Computed values

formula & symmetry & system & lab value & theory & remark & result \\
\hline
Mg3Cd2HgTe6 & Cm & Zn substituting for Mg (site 1 of 3), 1 in 9 & - & HSE06 & - & calculated width of the largest electronic gap close to E$_F$ 1.752 eV; calculated E$_{LUMO}$ − E$_{HOMO}$ 1.752 eV \\
NaBaAgSnS4 & I-4 & neutral S vacancy, 32-atom cell & - & r2SCAN & - & calculated width of the largest electronic gap close to E$_F$ 1.897 eV; calculated E$_{LUMO}$ − E$_{HOMO}$ 1.897 eV \\
tetragonal Sr$_4$PbS$_5$ & I4/mmm, no. 139 & O$_{S}$ defect (next to 6 Sr), 1 out of 25 & - & HSE06 & - & calculated width of the largest electronic gap close to E$_F$ 1.954 eV; calculated E$_{LUMO}$ − E$_{HOMO}$ 1.954 eV \\
α-PbO2-type SnO2 & Pbcn & - & SnO2 (Pbcn): band gap = 3.74 eV (film, optical transmission) & PBEsol+SOC & - & calculated width of the largest electronic gap close to E$_F$ 1.376 eV; calculated E$_{LUMO}$ − E$_{HOMO}$ 1.376 eV \\
trigonal Cd$_2$ZnSSe$_2$ & P3m1, no. 156 & - & - & PBEsol & - & calculated width of the largest electronic gap close to E$_F$ 0.696 eV; calculated E$_{LUMO}$ − E$_{HOMO}$ 0.696 eV \\
HfGe2SiO8 & C2/m & neutral Ge vacancy, 24-atom cell & - & DD-RSH-CAM & doubtful & calculated width of the largest electronic gap close to E$_F$ 4.361 eV \\
triclinic Pb$_2$TeO$_5$ & P-1, no. 2 & neutral Te$_{Pb}$ defect (site 2 of 2), 32 atoms per supercell & - & M06-SX & - & calculated width of the largest electronic gap close to E$_F$ 3.303 eV; calculated E$_{LUMO}$ − E$_{HOMO}$ 3.303 eV \\
monoclinic Si$_5$C$_7$ & Pm, no. 6 & neutral Vac$_{Si}$ defect (site 4 of 5), 24 atoms per supercell & - & r2SCAN0 & - & calculated width of the largest electronic gap close to E$_F$ 2.580 eV; calculated E$_{LUMO}$ − E$_{HOMO}$ 2.580 eV \\
LiCuAl2Se4 & I-42m & - & - & HSE06 & - & calculated width of the largest electronic gap close to E$_F$ 2.570 eV; calculated E$_{LUMO}$ − E$_{HOMO}$ 2.570 eV \\
monoclinic Sr$_2$NiPoO$_6$ & C2/m, no. 12 & - & - & HSE06 & - & calculated width of the largest electronic gap close to E$_F$ 0.271 eV; calculated E$_{LUMO}$ − E$_{HOMO}$ 0.271 eV \\
wurtzite-stannite MgCu$_2$SiS$_4$ & - & - & band gap = 3.2 eV (powder, UV/Vis/NIR diffuse reflectance) & GW (G0W0 from r2SCAN) & - & calculated width of the largest electronic gap close to E$_F$ 2.678 eV; calculated E$_{LUMO}$ − E$_{HOMO}$ 2.678 eV \\
21R-SiC & R3m, no. 160 & Bi$_{Si}$ defect (site 2 of 7), 4.76% Bi doping & undoped SiC (21R, R3m): band gap = 2.86 eV (exciton energy gap, at 4.2 or 6 K) & HSE06 & doubtful: the moment doesn't fit the electron count, so bands are partly filled on this k-mesh & calculated width of the largest electronic gap close to E$_F$ 2.212 eV; calculated E$_{LUMO}$ − E$_{HOMO}$ 0.000 eV; net spin magnetization integrated over the cell 0.555 μB; largest single-site spin moment (m$_{max}$) 0.061 μB \\
La3MnGaSe7 & P63 & neutral Ga-on-La antisite, 24-atom cell & - & HSE03 & not the ground state; doubtful: the moment doesn't fit the electron count, so bands are partly filled on this k-mesh & calculated width of the largest electronic gap close to E$_F$ 1.064 eV; calculated E$_{LUMO}$ − E$_{HOMO}$ 0.000 eV; net spin magnetization integrated over the cell 8.75 μB; largest single-site spin moment (m$_{max}$) 4.252 μB \\
monoclinic Ge$_5$S$_2$Se$_2$Te & Cm, no. 8 & neutral Vac$_{Ge}$ defect (next to 4 S, 1 Se and 1 Te), 30 atoms per supercell & - & mBEEF & - & calculated width of the largest electronic gap close to E$_F$ 0.664 eV; calculated E$_{LUMO}$ − E$_{HOMO}$ 0.000 eV \\
tetragonal KTl$_2$TaSe$_4$ & I-42m, no. 121 & neutral Tl$_{Ta}$ defect, 32 atoms per supercell & - & PBE0-1/3 & - & calculated width of the largest electronic gap close to E$_F$ 2.291 eV \\
monoclinic CdAt$_3$ & C2, no. 5 & Te$_{At}$ defect (site 1 of 4), 1 out of 24 & - & MS1 & - & calculated width of the largest electronic gap close to E$_F$ 0.966 eV; calculated E$_{LUMO}$ − E$_{HOMO}$ 0.574 eV \\